Calculated properties

formula  space group  system  experiment  theory  remark  ω_max(Γ) [cm-1]
AlB2-type MgB2  -  -  -  DFT-LDA  without LO-TO splitting  708
CaF2-type NiSi2  -  sheared by +3% between the [001] and [110] axes  -  DFT (PBEsol)  without LO-TO splitting  341
ordered Ta0.5Nb0.5C  P4/mmm, #123  -  -  r2SCAN meta-GGA  without LO-TO splitting  609
RuAl  P63/mmc, #194  -  -  DFT (PBEsol)  without LO-TO splitting  371
MgO  -  under 6 GPa  MgO (rocksalt, Fm-3m) at ambient pressure: highest zone-centre phonon = 396.5 cm⁻¹ (single crystal, 295 K, infrared reflectance)  DFT (PBEsol)  without LO-TO splitting  425
hcp Lu  -  -  -  DFT (PBEsol)  without LO-TO splitting  127
ordered Ti0.5Hf0.5C  P4/mmm, #123  -  -  r2SCAN meta-GGA  without LO-TO splitting  651
NbCu  P63/mmc, #194  -  -  DFT (PBEsol)  without LO-TO splitting  338
SbIn  Pm-3m, #221  lattice fixed to that of RhIn  unstrained SbIn (zincblende, F-43m): highest zone-centre phonon = 179.6 cm⁻¹ (300 K, polarized micro-Raman)  DFT (PBEsol)  without LO-TO splitting  235
LiBGeO4  I-4, #82  under 6 GPa  -  DFT (PBEsol)  without LO-TO splitting  960
LiF  Fm-3m  -  highest zone-centre phonon = 305.2 cm⁻¹  DFT (PBEsol)  without LO-TO splitting  315
rock-salt AgCl  Fm-3m  -  highest zone-centre phonon = 105 cm⁻¹ (290 K, far-infrared reflection)  DFT (PBEsol)  without LO-TO splitting  117